Benchmark for MgLa4Ru (F-43m)

Lattice constant a: calculated: DFT (r2SCAN) 14.32 Å | lab: 14.336 Å (powder X-ray diffraction)